epsilon-TaN (space group P6̄2m, hexagonal) (shear strain of +4.5% between the [112̄0] and [11̄00] directions) was studied in r2SCAN meta-GGA, where its ρ(300 K) equals 11.8 μΩ cm. Experiment gives unstrained TaN (ε, P-62m) a resistivity of 128 μΩ cm.
Within GGA-PBEsol, B2 HfRu (space group Pm-3m) is found to have a formation energy per atom of -0.76 eV per atom. As measured, it has a formation enthalpy of -183.6 kJ/mol (calorimetry).
D022 NbAl3 (space group I4/mmm) (+2% uniaxial strain along [110]) was studied in r2SCAN meta-GGA (remark: doubtful), where its ρ(300 K) equals 24.8 μΩ cm.
Within HSE06 hybrid DFT, vacancy-ordered double perovskite Cs₂TeCl₆ is found to have a calculated electronic band gap of 3.44 eV. As measured, it has an optical gap of 2.51 eV (powder, optical absorption edge).
Within GGA-PBE, NiS (space group P63/mmc) (on the lattice of NiSe) is found to have a density of states within about 0.2 eV of the Fermi energy of 0.881 states/eV per atom, a mean Fermi velocity ⟨v_F⟩ of 2.980 10⁵ m/s and a maximum local spin moment of 0.000 Bohr magnetons. When unstrained NiS (P63/mmc) is measured, the ordered moment is 1.5 μB (for Ni, just below the first-order magnetic transition).
Within GGA-PBEsol, NbP (space group P6̄m2, hexagonal) is found to have an elastic stiffness c13 of 157.3 GPa, an elastic stiffness c33 of 413.6 GPa, an elastic stiffness c44 of 199.2 GPa, a VRH Poisson's ratio of 0.248, a polycrystalline longitudinal sound velocity of 7.384 km/s and a transverse sound velocity v_t of the polycrystalline aggregate of 4.272 km/s.
Within GGA-PBEsol, LaYO3 (space group P3m1) (at 1.5 GPa) is found to have a min. optical phonon freq. at Γ (imag. as negative) of 122.0 cm⁻¹, an average κ_L at 300 K of 5.655 W m-1 K-1, a κ_ph(300 K) perpendicular to the c axis of 5.584 W m-1 K-1, a lattice thermal conductivity in the c direction at 300 K of 5.797 W m-1 K-1 and a directionally averaged lattice thermal conductivity at 300 K without isotope scattering of 5.656 W m-1 K-1.
CaRu2P2 (space group I4/mmm) was studied in DFT-LDA, where its calculated electronic band gap equals 0.00 eV.